At the SevenNet-l3i5+D3(BJ) (machine-learned potential) level, C$_{2}$H$_{7}$N$_{3}$O$_{2}$ (space group #2) shows a cell volume per atom of 7.9 A^3/atom. In the lab, it shows a volume of 7.98 Å³/atom (293 K, diffraction).
According to AM05, Mn$_{2}$S$_{3}$ (space group #167) has a magnetic moment of 0.00 μ_B/atom.